Simulation summary

Be4Te3Se [P-43m], (110) surface / r2SCAN+rVV10 / specific surface energy 0.58 J m⁻²
MgCuAs [P4/nmm] / r2SCAN / volume per atom 16.4 Å³/atom [experiment: volume = 16.31 Å³/atom (diffraction)]
AgZn2InS4 [I-4], temperature: 900, bands: hse06, carriers: holes, doping: 19 / r2SCAN's bands fitted to HSE06's (with spin-orbit coupling) / Eg of the adopted band structure in HSE06 with spin-orbit interaction 2.10 eV
Mg2GaPN4 [Pc] / r2SCAN / bulk modulus K 172 GPa